Simulation summary

MoSTe in Pnma, P dopant on a Te site, sublattice concentration 1/8; HSE06+D3(BJ); calculated largest E<sub>g</sub> near the Fermi energy 0.422 eV; calculated energy separation between the highest filled and lowest empty states 0.000 eV
B1 indium(III) arsenide, (110) face, 8.0 Å thick; r2SCAN+SOC; calculated VBM–CBM gap 0.00 eV [experiment: bulk InAs (F-43m): band gap 0.35 eV (298 K)]
Mg<sub>2</sub>ZrO<sub>4</sub> in C2/m, (010) face, 8.3 Å thick; r²SCAN; electron affinity 2.29 eV
CrSbS3 in Pnma; HSE06; calculated largest E<sub>g</sub> near the Fermi energy 1.755 eV; calculated energy separation between the highest filled and lowest empty states 1.755 eV; maximum spin magnetic moment on a single atom 2.976 μ_B [experiment: band gap 0.9 eV (resistivity against temperature), ordered moment 2.37 μB (for Cr, neutron powder diffraction)]
palmierite-type strontium orthovanadate, Hf dopant on a vanadium site, sublattice concentration 1/4; PBEsol; substitution energy E<sub>sub</sub> 2.13 eV
Ta<sub>11</sub>Nb in Cmmm, (010) face, 7.0 Å thick; HSE06; calculated VBM–CBM gap 0.00 eV
Rb<sub>2</sub>Cd<sub>5</sub>As<sub>4</sub> in Cmcm, neutral As vacancy (site 2 of 2), simulation box of 44 atoms; r2SCAN+D4; calculated largest E<sub>g</sub> near the Fermi energy 0.291 eV; calculated energy separation between the highest filled and lowest empty states 0.000 eV
CsCdCl2Br in P4/mmm, neutral Cs vacancy, 40-atom cell, from the pure elements; PBEsol; formation energy E<sub>f</sub> 5.17 eV
WRu<sub>2</sub>Ga in P4/mmm, (110) face, 8.4 Å thick; TM; density of states within about 0.2 eV of the Fermi energy 0.738 states/eV per atom
CuSO<sub>3</sub> in C2/m; HSE03 (remark: doubtful); calculated largest E<sub>g</sub> near the Fermi energy 2.320 eV
ScPd<sub>4</sub>Au<sub>5</sub> in P-1, (001) face, 18.2 Å thick; r2SCAN+SOC (remark: doubtful: it includes the strain energy of another functional's geometry); specific surface energy 1.37 J/m²
PtNi7Ge8 in Cm; PBEsol; density of states within about 0.4 eV of the Fermi energy 0.318 states/eV per atom
Hf<sub>2</sub>N<sub>2</sub>O in P2<sub>1</sub>/m, (010) face, 6.8 Å thick; r2SCAN+rVV10; IP 4.47 eV
SnSi6C in P3m1; r²SCAN; cell length a 3.749 Å; c lattice constant 12.62 Å
CsRbH<sub>2</sub> in Cmmm, ε<sub>biaxial</sub> = +1.2%, strain plane (110); PBEsol0; calculated largest E<sub>g</sub> near the Fermi energy 3.979 eV; calculated energy separation between the highest filled and lowest empty states 3.979 eV
WReSe<sub>2</sub>S<sub>2</sub>, freestanding sheet; PET-OMat-S (machine-learned potential); formation enthalpy -0.49 eV atom⁻¹
2H-silicon carbide, Cu dopant on a Si site, sublattice concentration 1/36; r²SCAN; cell length a 3.080 Å; c lattice constant 5.056 Å; average distance from the impurity site to the 4 nearest atoms 2.004 Å; relative change in volume per atom 0.452 %
Sn4Cd2Te3S3 in Amm2; PBEsol; cell volume per atom 26.3 Å^3/atom
Mg<sub>2</sub>Pd<sub>3</sub>Sb in P-3m1, (11-20) face, 4.5 Å thick; r²SCAN; specific surface energy 0.91 J/m²
EuIr<sub>2</sub> in Fd-3m; r²SCAN; density of states within about 0.4 eV of the Fermi energy 2.261 states/eV per atom; spin polarisation of the electronic states near the Fermi level 78.20 %; maximum spin magnetic moment on a single atom 6.395 μ_B
Na<sub>2</sub>HfI<sub>6</sub> in R-3, freestanding sheet, 3-layer-thick film; r2SCAN+D3(BJ); IP 6.72 eV
Pb4SeTe3 in Pm, Sb substituting for Pb (site 3 of 4), 1 in 16; MS0; calculated largest E<sub>g</sub> near the Fermi energy 0.248 eV; calculated energy separation between the highest filled and lowest empty states 0.000 eV
Hf<sub>3</sub>TaNi<sub>2</sub> in Fmm2, (110) face, 8.8 Å thick; BEEF-vdW (remark: doubtful: it includes the strain energy of another functional's geometry); specific surface energy 2.20 J/m²
Th<sub>2</sub>NAsO in P3m1, neutral Th vacancy (next to 1 N and 3 O), simulation box of 30 atoms; r²SCAN; mean outward NN displacement Δr around the defect 0.334 Å; maximum host-atom displacement 2.077 Å